Formula & Space group & Theory & Remark & Result & experiment \\
\hline
Na2MnGe2Se6 & I4/mcm & r2SCAN & in its own antiferromagnetic order & net moment 0.00 μB/atom & - \\
thallium gallium telluride (TlGaTe2) & I4/mcm & optB86b-vdW & - & longitudinal speed of sound 2.59 km/s; transverse speed of sound 1.48 km/s; Debye temperature 156 K & Debye temperature 155 K (TlSe type) \\
ottemannite tin sesquisulfide & Pnma & B3LYP & it relaxed far from the starting structure & volume 29.3 Å³/atom & volume 23.34 Å³/atom (diffraction) \\
β-sodium ferrite & - & optB88-vdW & - & lattice constant a 5.679 Å; lattice constant b 7.029 Å; lattice constant c 5.410 Å & a = 5.672, b = 7.136, c = 5.377 Å (diffraction, on the paper's own axes) \\
B1 sodium hydride & - & revPBE+D3 & - & energy of formation -0.28 eV/atom & formation enthalpy -0.2949 eV/atom (rock salt (B1), 298 K) \\
monoclinic lanthanum dititanate & - & rev-vdW-DF2 & - & theoretical least direct gap 2.88 eV & band gap 3.8 eV (monoclinic perovskite) \\
cesium (Cs) & Fm-3m & revPBE+D3 & - & volume 118.7 Å³/atom & Cs (Im-3m): volume 110.45 Å³/atom (5 K, diffraction) \\
SrCd2Sb2 & P-3m1 & PBE0 & - & theoretical band gap 1.16 eV & - \\